{"formula": "GeZr3O8", "sg": "C222", "xc": "HSEsol", "calculated minimum vertical band gap [eV]": 5.199}
{"formula": "LaScB2O6", "sg": "R-3", "case": "uniaxially strained by +0.75% along [11-20]", "xc": "PBE0", "calculated minimum vertical band gap [eV]": 7.455}
{"formula": "ferroelectric orthorhombic zirconium oxide", "case": "under biaxial strain of -3.6% in the (100) plane", "xc": "DFT-LDA", "calculated minimum vertical band gap [eV]": 3.570, "measured": "unstrained ZrO2 (monoclinic, P21/c): smallest direct gap 5.3 eV (electron energy loss spectroscopy)"}
{"formula": "hexagonal trilithium antimonide", "sg": "P6_3/mmc", "xc": "HSE06@PBE", "calculated minimum vertical band gap [eV]": 2.530, "measured": "Li3Sb (Fm-3m): smallest direct gap 3.1 eV (film, optical)"}
{"formula": "Zr2Se3S", "case": "sheet", "xc": "PBE0@PBE", "calculated minimum vertical band gap [eV]": 2.053}
{"formula": "Mg2BVO6", "sg": "R3", "xc": "HSE03", "calculated minimum vertical band gap [eV]": 4.274}
{"formula": "KLaZrTiO6", "sg": "I-4", "case": "under biaxial strain of -1.5% in the (001) plane", "xc": "DFT-LDA", "calculated minimum vertical band gap [eV]": 2.711}
{"formula": "ferroelectric LiNbO3", "sg": "R3c", "case": "+1.5% biaxial strain in the (0001) plane", "xc": "HSE06 hybrid DFT", "calculated minimum vertical band gap [eV]": 4.896, "measured": "unstrained LiNbO3 (R3c): smallest direct gap 4.12 eV (optical absorption)"}